First-principles data

We ran r²SCAN on yttrium hafnium nitride (YHf₂N₃) (space group P3̄m1, no. 164) and found that its ΔEf is -1.9 eV per atom.
We ran r²SCAN on actinium palladium selenide (Ac₈Pd₉Se₁₂) (space group I4̄2d, no. 122) and found that its ΔEf is -1.5 eV per atom.
When wurtzite AlN (space group P63mc) is calculated with r²SCAN, the ΔEf is -1.6 eV per atom. In experiments on it, the formation enthalpy is -76.1 kcal/mol (298 K, dissociation pressure).
When Re₆OsCN₂ (space group P6̄m2, no. 187) is calculated with r²SCAN, the ΔEf is -0.1 eV per atom.
We ran r2SCAN+rVV10 on MgCN₂ (space group R3̄m, no. 166) and found that its ΔEf is -0.8 eV per atom. As measured, MgCN2 (R-3m) has a formation enthalpy of -61 kcal/mol (298 K).
When hafnium nitride (Hf₄N₅) (space group C2/m, no. 12) is calculated with r²SCAN, the ΔEf is -1.9 eV per atom.
When nickel iridium boride (Ni₁₁Ir₂B₁₂) (space group C2/m, no. 12) is calculated with r²SCAN, the ΔEf is -0.2 eV per atom.
When lanthanum niobium sulfide (LaNb₄S₈) (space group P6₃/mmc, no. 194) is calculated with r²SCAN, the ΔEf is -1.6 eV per atom.
We ran r²SCAN on CoGa4 (space group R-3m) and found that its ΔEf is -0.1 eV per atom.
When the Ni-Pt compound NiPt₂ (space group Pnma, no. 62) is calculated with r²SCAN, the ΔEf is -0.1 eV per atom.
When lithium iron vanadium oxide (LiFeVO₄) (space group Pnma, no. 62) is calculated with r2SCAN+U, the ΔEf is -2.2 eV per atom.
When radium protactinium oxide (Ra₂Pa₂O₇) (space group Cmcm, no. 63) is calculated with r²SCAN, the ΔEf is -3.6 eV per atom.
When CdSb₂O₆ (space group Pnma, no. 62) is calculated with r2SCAN+rVV10, the ΔEf is -1.6 eV per atom.
When Rb₄(O₂)₃ (space group P1, no. 1) is calculated with r2SCAN+rVV10, the ΔEf is -1.1 eV per atom. In experiments on Rb2O3 (I-43d), the formation enthalpy is -527.5 kJ/mol (298 K).
When BiAs₃O₆ (space group P2₁, no. 4) is calculated with HSE06, the ΔEf is -1.2 eV per atom.
We ran HSE06 on AgAu3Sc4O8 (space group Pmma) and found that its ΔEf is -2.3 eV per atom.
When ordered NiGe₀.₈Si₀.₂ (space group P2₁/c, no. 14) is calculated with r²SCAN, the ΔEf is -0.3 eV per atom.
We ran r2SCAN+rVV10 on hafnium palladium tin antimonide (Hf₂Pd₂SnSb) (space group P4̄m2, no. 115) and found that its ΔEf is -0.7 eV per atom.
We ran r²SCAN on manganese aluminum nitride (MnAlN₂) (space group P3m1, no. 156) and found that its ΔEf is -0.9 eV per atom.
We ran r²SCAN on Cs₂Ba₂HfNb₂O₁₀ (space group Fmm2, no. 42) and found that its ΔEf is -3.1 eV per atom.
When TiV₄₇Ga₁₅BC₁₆ (space group Pm, no. 6) is calculated with r²SCAN, the ΔEf is -0.5 eV per atom.
We ran PBE0 on BaSc2O4 (space group Cmcm) and found that its ΔEf is -3.4 eV per atom.
When nickel molybdenum sulfide (NiMo₄S₈) (space group P6₃mc, no. 186) is calculated with r²SCAN, the ΔEf is -0.9 eV per atom.
We ran r2SCAN+D4 on LiH2AsO4 (space group Pna21) and found that its ΔEf is -1.5 eV per atom.
We ran r²SCAN on the Y-Ag compound Y₅Ag₂ (space group C2/c, no. 15) and found that its ΔEf is -0.1 eV per atom.
We ran HSE06+D3 on AgRe₈Te₈Se₈Cl₃₁ (space group P1, no. 1) and found that its ΔEf is -0.6 eV per atom.
When palladium arsenide (PdAs₃) (space group Im3̄, no. 204) is calculated with r²SCAN, the ΔEf is -0.2 eV per atom.
When anatase TiO₂ (space group I4₁/amd, no. 141) is calculated with r2SCAN+rVV10, the ΔEf is -3.4 eV per atom. Experimentally, it has a formation enthalpy of -938.7 kJ/mol (298 K, NIST-JANAF thermochemical tables).
When KGaGeSe₄ (space group I4̄, no. 82) is calculated with r2SCAN+rVV10, the ΔEf is -0.7 eV per atom.
When gallium chloride (Ga₃Cl₇) (space group Pna2₁, no. 33) is calculated with r2SCAN+rVV10, the ΔEf is -1.3 eV per atom.
We ran r²SCAN on ordered Ba₀.₁₂₅Ca₀.₈₇₅NbF₆ (space group P1, no. 1) and found that its ΔEf is -3.6 eV per atom.
We ran r²SCAN on bismuth titanium oxide (Bi₂Ti₂O₇) (space group Fd3̄m, no. 227) and found that its ΔEf is -2.4 eV per atom.